## Cs2Mg2Br3I3 (P-6m2, no. 187)
PBEsol results
me*: 0.28 m₀

## PbAl2SnO6 (R3, no. 146)
SevenNet-0 (machine-learned potential) results
incompressibility: 140 GPa

## InGaS3 (Cc, no. 9)
PBEsol results
cell parameter a: 11.54 Å
unit cell dimension b: 6.666 Å
c: 7.220 Å
crystal density: 3.920 g/cc
average distance from each atom to its closest neighbor: 2.305 Å
conventional unit cell angle β: 121.1 deg

## CsSi (Cmcm, no. 63)
optB88-vdW results
remark: doubtful
average DOS within approximately ±0.4 eV of the Fermi level: 0.489 states/eV per atom

## B2 NiAl (Pm-3m, no. 221), zinc dopant on an aluminum site, 1 out of 16
PBEsol results
cell parameter a: 2.862 Å
avg. dopant–NN distance (8 neighbors): 2.499 Å
ΔV_atom/V_atom: -0.039 %

## HfZrSi2O8 (I-4m2, no. 119), neutral vacant silicon site (site 1 of 2), periodic cell with 36 atoms
PBEsol results
M_tot per cell: 4 μB
largest single-site spin moment (m_max): 0.705 μB

## As2Te3 (C2/m, no. 12), neutral vacant tellurium site (site 1 of 3), periodic cell with 30 atoms
PBE+D3(BJ) results
computed largest energy gap near the Fermi level: 0.261 eV
computed E_gap (HOMO-LUMO): 0.032 eV
experiment: undoped As2Te3 (C2/m): band gap = 1.0 eV (298 K)

## MoRu(11-20) (P-6m2, no. 187), slab thickness = 9.6 Å
PBEsol results
WF: 4.35 eV

## TaWSi4(010) (Cmmm, no. 65), slab thickness = 4.0 Å
PBE results
average DOS within approximately ±0.2 eV of the Fermi level: 0.985 states/eV per atom

## R8 Ge(10-10), H-terminated 9.3 Å slab
RPBE results
electron affinity: 3.87 eV

## Ga2Al2NAsP2 (Cm, no. 8)
MACE-MPA-0 (machine-learned potential) results
cell volume per atom: 18.4 Å^3/atom

## B20 CoSi, neutral cobalt-on-silicon antisite, periodic cell with 32 atoms
PBE results
remark: doubtful: the moment doesn't fit the electron count, so bands are partly filled on this k-mesh
M_tot per cell: 4.405 μB
largest single-site spin moment (m_max): 1.726 μB

## Hg2PI (R3m, no. 160), atomically thin sheet, 2-layer stack
vdW-DF-cx results
remark: doubtful: so small a gap may close between the k-points
computed band gap: 0.04 eV

## Na3Ba2SrP3 (Amm2, no. 38)
MACE-MPA-0 (machine-learned potential) results
S-wave velocity of the polycrystalline material: 2.574 km/s
elastic Debye temperature θD: 281.2 K

## ZrNbB4 (Pmmm, no. 47)
r²SCAN results
cell volume per atom: 9.7 Å^3/atom

## TiSnS4 (Cm, no. 8), atomically thin sheet, 2-layer stack
r2SCAN+rVV10 results
computed band gap: 0.20 eV

## YScIn2N4 (R3m, no. 160), barium dopant on an yttrium site, 1 out of 4
PBE results
remark: doubtful: it includes the strain energy of another functional's geometry
energy of substitution: 5.36 eV

## fcc Al(110), slab thickness = 12.8 Å
PBEsol results
surface energy: 1.16 J m⁻²
experiment: Al (Fm-3m): mean surface energy = 1.08 J/m² (solid at melting point)

## CoCuAl2(110) (P4/mmm, no. 123), slab thickness = 8.1 Å
PBEsol results
average DOS within approximately ±0.2 eV of the Fermi level: 0.489 states/eV per atom

## In2GeSiO7 (Cm)
PBEsol results
remark: doubtful
hole eff. mass (directional harmonic avg.): 2.344 m₀

## CuPt-ordered InGaP2(11-20) (R3m, no. 160), slab thickness = 4.0 Å
r²SCAN results
electron affinity: 3.58 eV

## Hf2SSe3 (Pm, no. 6), atomically thin sheet, 2-layer stack
rev-vdW-DF2 results
hole eff. mass (directional harmonic avg.): 0.190 m₀

## ZrVSi (P4/nmm), (100) surface, 3.7 Å film
PBE results
WF: 3.75 eV

## Al2SeS (P-3m1, no. 164)
PBE+D3(BJ) results
cell volume per atom: 23.0 Å^3/atom

## W2SSe3 (C2/m), sheet, 1 layer
LDA results
remark: doubtful
electron affinity: 3.66 eV

## TiO2(B) (C2/m, no. 12), (001) slab, slab thickness = 12.5 Å
r2SCAN+rVV10 results
valence band maximum below the vacuum level: 7.26 eV
experiment: TiO2 (P42/mnm): ionisation energy = 7.36 eV (single crystal, (001) face, photoelectron spectroscopy)

## Co2FeAl (Fm-3m, no. 225)
WC results
remark: doubtful
average DOS within approximately ±0.2 eV of the Fermi level: 0.258 states/eV per atom
spin polarisation in the vicinity of the Fermi level: 65.71 %

## MgZnBr4 (C2/m, no. 12), atomically thin sheet, 2-layer stack
PBE+D3(BJ) results
cleaving energy: 0.22 J m⁻²

## diamond (C)
PBE0 results
computed band gap: 6.06 eV
experiment: band gap = 5.4 eV (diamond, 300 K)

## LaI2 (I4/mmm, no. 139), atomically thin sheet, 1L
r2SCAN+rVV10 results
WF: 3.90 eV

## GaAl2N3 (P3m1, no. 156), silicon dopant on an aluminum site (site 2 of 2), 1 out of 8
PBE results
remark: doubtful
M_tot per cell: 0.180 μB
largest single-site spin moment (m_max): 0.005 μB

## SnSiGe2(010) (Fmm2, no. 42), H-terminated 14.8 Å slab
PBEsol results
surface energy referenced to the bulk and molecular H2: 0.461 J m⁻²